Calculated properties

With PBEsol, we obtain for NbTa₂C₂ (C2/c) a calculated band gap of 0.00 eV.

Calculations on double perovskite cesium sodium yttrium chloride with SevenNet-l3i5 (machine-learned potential) yield a cell volume per atom of 32.5 Å³/atom. When it is measured, the volume is 30.97 Å³/atom (diffraction).

With PBEsol, we obtain for MnP-type WP (Pnma) (+1% uniaxial strain along [100]) an electrical resistivity at 300 K of 35.2 μΩ-cm. In experiments on unstrained WP (orthorhombic MnP-type (B31), Pnma), the resistivity is 40 μΩ cm (single crystal, 295 K, four-probe resistivity).

With LDA, we obtain for CdCaBr₂ (R3̄m) a ⟨ε_∞⟩ of 5.151, a directionally averaged long-wavelength refractive index of 2.270 and a refractive index difference n_e − n_o of -0.376.

With PBEsol, we obtain for Zn₄KP₃ (R3̄m) (remark: without LO-TO splitting) an ω_max(Γ) of 329 1/cm.

With LDA, we obtain for CrMgBr₆ (R3̄) (remark: doubtful: it includes the strain energy of another functional's geometry) an E_f of -1.14 eV per atom.

Calculations on Ca₂Ba₂SbTe₂Cl (I4/mmm) with HSE06 yield a cell volume per atom of 37.9 Å³/atom.

With v2-sregTM, we obtain for Ga₂InAsSb₂ (P3m1) a density of states within about 0.2 eV of the Fermi energy of 0.059 states/eV per atom.

Calculations on Sn₂Au₂CaSr (P3̄m1) with HSE06 yield an E_f of -0.72 eV per atom.

Calculations on MnSi2 (P4/mmm) with PBEsol+DMFT yield a largest screened d-shell local moment in the paramagnetic phase of 0.463 μB, a largest instantaneous d-shell magnetic moment of 1.818 μB and a mass enhancement m*/m of 1.509.

With LDA, we obtain for SnAs₃ (Pmm2) (remark: doubtful) a Fermi-surface average of v_F of 6.031 10⁵ m/s.

With PBEsol, we obtain for NiP2O6 (C2/m) a lowest optical phonon frequency at Γ (imaginary shown as negative) of 113.0 1/cm.